Simulation summary

Crystal, Space group, Case, Theory, Remark, Result, experiment
CsBaBr3, R-3c, -, GGA-PBEsol, doubtful, hole mass (harmonic mean over directions) 1.253 m_e, -
Fr4BiAsSb4, Fmm2, -, r2SCAN+SOC, doubtful: it includes the strain energy of another functional's geometry, formation energy -0.46 eV per atom, -
HgTe, P4_2/mnm, -, GGA-PBEsol, -, formation energy -0.08 eV per atom, "HgTe (F-43m): formation enthalpy = -7.6 kcal/mol, or -0.165 eV/atom (298 K)"
ZnPbAsSb, Cc, -, BEEF-vdW, -, density of states within about 0.2 eV of the Fermi level 0.092 states/eV per atom, -
cubic Tl2SiF6, Fm-3m, -, GGA-PBEsol, without LO-TO splitting, highest zone-center phonon frequency 704 cm⁻¹, "highest zone-centre phonon = 690 cm⁻¹ (powder, ATR infrared spectroscopy)"
SrCuIn3, I4mm, -, PET-MAD-S 1.6 (machine-learned potential), -, shear modulus (Hill average) 27.75 GPa; Young's modulus (Hill average) 70.89 GPa; elastic constant C11 87.70 GPa; elastic constant C12 22.31 GPa; elastic constant C13 44.65 GPa; elastic constant C33 81.84 GPa, -
ordered Ta0.5Nb0.5WC, Pm, -, r2SCAN+rVV10, -, volume 13.1 Å³ per atom, -
GaMoO4F, P4/nmm, at 8 GPa, SevenNet-0 (machine-learned potential), -, lowest optical phonon at the zone centre (negative if imaginary) -122.9 cm⁻¹, -
CsKAs2O4, C2, -, LDA, -, formation energy -1.58 eV per atom, -
CsAcSeS, P2/m, -, r²SCAN, -, highest zone-centre vibration of the computed cell 216.7 cm⁻¹; energy of mixing from CsAcS2 and CsAcSe2 in the R-3m structure 8.279 meV/atom, -
RbKPtF6, P312, -, r2SCAN+SOC, -, calculated smallest direct gap 3.079 eV, -
Cs3Rb3Cl2Br4, C2, -, LDA, doubtful: it includes the strain energy of another functional's geometry, formation energy -2.01 eV per atom, -
MgPt3S8, R-3m, -, r2SCAN+D3(BJ), -, formation energy -0.52 eV per atom, -
CoCN2, P6_3/mmc, biaxially strained by -3% in the (0001) plane, r²SCAN, -, "density of states within about 0.2 eV of the Fermi level 0.321 states/eV per atom; energy relative to the unstrained cell 13.46 meV/atom; mean in-plane stress, positive in tension -8.474 GPa", -
Si5Sn, P3m1, -, BLYP, doubtful: it includes the strain energy of another functional's geometry, formation energy 0.14 eV per atom, -
In2AlAs3, P3m1, with the lattice vectors of In2AlP3, HSE06, -, calculated smallest direct gap 1.652 eV, -
MgCN2, P6_3/mmc, uniaxial [1-100] strain of -1.2%, B3LYP, -, calculated band gap 5.33 eV, -
AgAl5, Pmmm, -, HSE06, doubtful: it includes the strain energy of another functional's geometry, formation energy 0.01 eV per atom, -
SrCaZnGa, F-43m, with the lattice vectors of SrCaMgGa, r²SCAN, -, electron-phonon coupling constant λ 0.662; electrons' mean free path at 300 K 4.548 nm, -
SnGe3Si8, P3m1, -, PET-OMAD-S (machine-learned potential), -, volume 21.7 Å³ per atom, -
Pb4MgSe4Te, Imm2, with the lattice vectors of Hg4MgSe4Te, GGA-PBEsol, -, lowest optical phonon at the zone centre (negative if imaginary) -73.69 cm⁻¹, -
Eu2NiPdZn2Al4, Amm2, -, GGA-PBEsol, -, mean distance from Pd to its 5 nearest neighbours 2.497 Å, -
Na2LaBiS4, P2/m, -, HSE06, -, calculated smallest direct gap 2.878 eV, -
YSc2In2N5, Cm, biaxially strained by +4.5% in the (001) plane, DD-PBE0, -, calculated band gap 2.14 eV, -